First-principles data

## rhombohedral Sb in R-3m, -2% biaxial strain in the (0001) plane
DFT-PBE results
remark: doubtful
density of states within about 0.2 eV of the Fermi energy: 0.166 states/eV per atom

## Co2PtNi2 in R3m, biaxial ε_∥ = +2.4%, (0001) plane
DFT-PBEsol results
density of states within about 0.2 eV of the Fermi energy: 1.292 states/eV per atom
spin polarization ratio near the Fermi energy: -73.93 %
max. atomic spin moment m_s: 1.786 Bohr magnetons
mean in-plane normal stress in the tension-positive convention: 10.44 GPa

## TaMoSe4 in Cm, +1% biaxial strain in the (100) plane
optB88-vdW results
density of states within about 0.2 eV of the Fermi energy: 0.529 states/eV per atom

## CaSrRu2O6 in Amm2
DFT (LDA) results
density of states within about 0.2 eV of the Fermi energy: 0.678 states/eV per atom
max. atomic spin moment m_s: 0.000 Bohr magnetons

## Cu2Pt3 in P-3m1
DFT-PBEsol results
density of states within about 0.2 eV of the Fermi energy: 1.317 states/eV per atom

## SrAl2Si2 in P-3m1
vdW-DF-C09 results
density of states within about 0.2 eV of the Fermi energy: 0.141 states/eV per atom

## Co3Cu2 in Immm, -0.8% uniaxial strain along [100]
DFT (LDA) results
density of states within about 0.2 eV of the Fermi energy: 1.075 states/eV per atom
spin polarization ratio near the Fermi energy: -64.99 %
max. atomic spin moment m_s: 1.454 Bohr magnetons
energy relative to the unstrained structure: 0.615 meV/atom
uniaxial tensile stress (negative in compression): -2.070 GPa

## Th2Ag in I4/mcm
DFT (LDA) results
remark: doubtful
density of states within about 0.2 eV of the Fermi energy: 1.333 states/eV per atom

## body-centered cubic Ag
LDA (VWN) results
density of states within about 0.2 eV of the Fermi energy: 0.279 states/eV per atom
Fermi velocity averaged over the Fermi surface: 13.75 10⁵ m/s

## rock-salt ScAs in Fm-3m
SCAN results
density of states within about 0.2 eV of the Fermi energy: 0.108 states/eV per atom

## α-Zr
WC results
density of states within about 0.2 eV of the Fermi energy: 1.044 states/eV per atom
Fermi velocity averaged over the Fermi surface: 3.236 10⁵ m/s

## WMoRu6 in P-6m2
WC results
density of states within about 0.2 eV of the Fermi energy: 1.044 states/eV per atom

## ScN in Fm-3m, uniaxial strain ε = -1% along [111]
DFT-PBE results
density of states within about 0.2 eV of the Fermi energy: 0.027 states/eV per atom

## TaW in P4/mmm
AM05 results
density of states within about 0.2 eV of the Fermi energy: 0.712 states/eV per atom
Fermi velocity averaged over the Fermi surface: 6.657 10⁵ m/s

## CuAl2-type AgIn2, biaxial ε_∥ = -0.8%, (001) plane
DFT-PBE results
remark: doubtful: the k-mesh, or the interpolation on it, may be too coarse
density of states within about 0.2 eV of the Fermi energy: 0.406 states/eV per atom
energy relative to the unstrained structure: 0.758 meV/atom
mean in-plane normal stress in the tension-positive convention: -0.785 GPa

## La2AlNiO6 in P4/mmm, +1% biaxial strain in the (001) plane
DFT-r2SCAN results
remark: doubtful
density of states within about 0.2 eV of the Fermi energy: 0.121 states/eV per atom
spin polarization ratio near the Fermi energy: -4.68 %
max. atomic spin moment m_s: 0.622 Bohr magnetons

## Mn2SbPb in P-6m2, biaxial ε_∥ = +1%, (0001) plane
DFT-PBEsol results
density of states within about 0.2 eV of the Fermi energy: 0.523 states/eV per atom
Fermi velocity averaged over the Fermi surface: 5.019 10⁵ m/s
spin polarization ratio near the Fermi energy: -8.38 %
max. atomic spin moment m_s: 3.520 Bohr magnetons

## Ir4SiGe3 in I4mm
DFT-PBE results
density of states within about 0.2 eV of the Fermi energy: 0.748 states/eV per atom

## Pb5C3Ge2 in P3m1, at 4.5 GPa
DFT-r2SCAN results
density of states within about 0.2 eV of the Fermi energy: 0.216 states/eV per atom

## W3Ag in Cmmm, pressurized to 3 GPa
DFT-PBEsol results
density of states within about 0.2 eV of the Fermi energy: 0.598 states/eV per atom
Fermi velocity averaged over the Fermi surface: 5.512 10⁵ m/s

## Ni4GeSi3 in R3, +1% (0001) biaxial strain, out-of-plane dimension fixed
DFT (LDA) results
density of states within about 0.2 eV of the Fermi energy: 0.334 states/eV per atom
energy relative to the unstrained structure: 3.060 meV/atom
mean in-plane normal stress in the tension-positive convention: 4.214 GPa

## SiPb in I-4m2
DFT-PBE results
density of states within about 0.2 eV of the Fermi energy: 0.463 states/eV per atom
Fermi velocity averaged over the Fermi surface: 11.90 10⁵ m/s

## TiW3N2 in Imm2
LAK results
density of states within about 0.2 eV of the Fermi energy: 0.326 states/eV per atom

## Sn2ZnSe3 in I4/mmm
DFT-PBE results
remark: doubtful
density of states within about 0.2 eV of the Fermi energy: 0.091 states/eV per atom

## W3Mo2 in C2/m
DFT-PBE results
density of states within about 0.2 eV of the Fermi energy: 0.496 states/eV per atom

## CaTaO3 in Pm-3m
DFT-PBE results
density of states within about 0.2 eV of the Fermi energy: 0.234 states/eV per atom
G_H: 63.39 GPa
polycrystalline Young's modulus (Hill): 171.0 GPa
C11: 390.3 GPa
C12: 87.06 GPa
C44: 32.10 GPa

## cubic Cu2Te
DFT-PBE results
remark: doubtful
density of states within about 0.2 eV of the Fermi energy: 0.047 states/eV per atom

## cubic VN
DFT-PBE results
density of states within about 0.2 eV of the Fermi energy: 0.866 states/eV per atom
Fermi velocity averaged over the Fermi surface: 4.338 10⁵ m/s
G_H: 162.6 GPa
polycrystalline Young's modulus (Hill): 416.3 GPa
C11: 618.2 GPa
C12: 164.6 GPa
experiment: shear modulus = 142 GPa (NaCl type), Young's modulus = 380 GPa (cubic, 298 K); VN (Fm-3m): C11 = 533 GPa (film, line-focus acoustic microscopy); VN (cubic, Fm-3m): C12 = 121 GPa (epitaxial single-crystal film on MgO(001), 1.2 um thick, SAW velocity directional variation)

## HfTa3NbC5 in Imm2, biaxial ε_∥ = -1.5%, (001) plane
DFT-PBE results
density of states within about 0.2 eV of the Fermi energy: 0.289 states/eV per atom
energy relative to the unstrained structure: 10.97 meV/atom
mean in-plane normal stress in the tension-positive convention: -10.34 GPa

## AgAuBi2 in Immm
PBEsol+D3(BJ) results
density of states within about 0.2 eV of the Fermi energy: 0.473 states/eV per atom
Fermi velocity averaged over the Fermi surface: 7.487 10⁵ m/s

## AuAgSn3 in C2, [001], [010] shear strain component = +3.6%
DFT-PBE results
density of states within about 0.2 eV of the Fermi energy: 0.372 states/eV per atom

## L12 Pt3Al
DFT (LDA) results
density of states within about 0.2 eV of the Fermi energy: 0.644 states/eV per atom
Fermi velocity averaged over the Fermi surface: 3.935 10⁵ m/s